Computed values

NbMoN2 (Pmm2)
functional: PBEsol
lattice constant a: 2.833 Å
lattice constant b: 2.886 Å
lattice constant c: 5.001 Å
density: 8.809 g/cm³
mean distance to the nearest neighbour: 2.185 Å
shortest distance from N to its first shell of neighbours: 2.180 Å

rhombohedral scandium sesquioxide (Sc2O3) (R3m), [11-20] axis strained uniaxially by -2.4%
functional: PBEsol
hole mass (harmonic mean over directions): 0.963 m_e
energy relative to the unstrained cell: 3.272 meV/atom
uniaxial stress, positive in tension: -3.591 GPa

tetragonal ZnSnO2 (P4mm), at a pressure of 2 GPa
functional: HSE06@PBE
theoretical band gap: 1.83 eV

monoclinic hafnium titanate (HfTiO4) (C2/m), [010] axis strained uniaxially by +3%
functional: PBE
mean electron effective mass: 0.85 m_e

tetragonal Pb2TiSnO6 (I4/m)
functional: WC
theoretical band gap: 2.28 eV

CdZnSeTe (Pmm2), -0.8% biaxial strain in the (100) plane
functional: SevenNet-l3i5+D3(BJ) (machine-learned potential)
energy relative to the unstrained cell: 0.900 meV/atom
mean in-plane stress, positive in tension: -0.636 GPa

rhombohedral ScInN2 (R-3m)
functional: PBEsol
mean electron effective mass: 0.71 m_e

tetragonal CaPbSn2O6 (P4/mmm)
functional: MACE-MPA-0 (machine-learned potential)
elastic constant C44: 71.86 GPa
Poisson's ratio (Hill average): 0.270
longitudinal speed of sound in a polycrystal: 6.030 km/s
transverse speed of sound in a polycrystal: 3.387 km/s
elastic Debye temperature: 469.4 K

hexagonal Ba3LuV2O9 (P63/mmc)
functional: PBE+U
formation energy: -3.13 eV/atom

tetragonal caesium superoxide (I4/mmm)
functional: LDA
density of states within about 0.2 eV of the Fermi level: 2.024 states/eV per atom
mean Fermi velocity: 1.056 10⁵ m/s

NaLaZr2O6 (Imm2)
functional: revTPSS
remark: doubtful: it includes the strain energy of another functional's geometry
formation energy: -3.20 eV/atom

rhombohedral Cd5S4Se (R3m)
functional: Stillinger-Weber (force field)
volume: 25.4 Å³/atom

tetragonal Ca2TiSnO6 (P4/mmm)
functional: PBE
remark: doubtful
hole mass (harmonic mean over directions): 1.162 m_e

NbMo2 (P-3m1)
functional: PBE
lowest optical phonon at the zone centre (negative if imaginary): 197.7 cm⁻¹

monoclinic CoPt2NiGe4 (Pm), [100] axis strained uniaxially by -1.6%
functional: PBEsol
volume: 14.5 Å³/atom

cubic niobium(II) oxide (NbO) (Pm-3m), under biaxial strain of -2% in the (001) plane
functional: PBE
lowest optical phonon at the zone centre (negative if imaginary): 131.1 cm⁻¹

InGa2Al2Sb5 (Imm2)
functional: MACE-MPA-0 (machine-learned potential)
remark: without LO-TO splitting
highest zone-center phonon frequency: 288 cm-1

cubic elemental tin (Sn) (Pm-3m)
functional: r2SCAN
elastic constant C44: 5.80 GPa
Poisson's ratio (Hill average): 0.358
expt.: Sn (beta (white tin), I41/amd): Poisson's ratio = 0.33

orthorhombic Mg2ScTa (Pmm2), under biaxial strain of -2% in the (001) plane
functional: PBEsol
theoretical band gap: 0.00 eV

NbMoNi4Al2 (P4/mmm), +4.5% shear strain between [001] and [100]
functional: PBE
theoretical band gap: 0.00 eV

rhombohedral PbSiAs2 (R3m), at a pressure of 6 GPa
functional: PBE0
theoretical band gap: 0.00 eV

trigonal InGa3Sb4 (P3m1), (0001) biaxial strain, ε∥ = +3%, ε⊥ = 0
functional: PBEsol
energy relative to the unstrained cell: 18.26 meV/atom
mean in-plane stress, positive in tension: 3.037 GPa

orthorhombic tridymite (silicon(IV) oxide) (C2221), [010] axis strained uniaxially by +2%
functional: non-SCC DFTB (tight binding)
energy relative to the unstrained cell: 1.401 meV/atom
uniaxial stress, positive in tension: 1.710 GPa

hexagonal iron diselenide (FeSe2) (P63/mmc)
functional: PBE+D3(BJ)
volume: 18.2 Å³/atom
expt.: FeSe2 (Pnnm): volume = 16.48 Å³/atom (50 K, diffraction)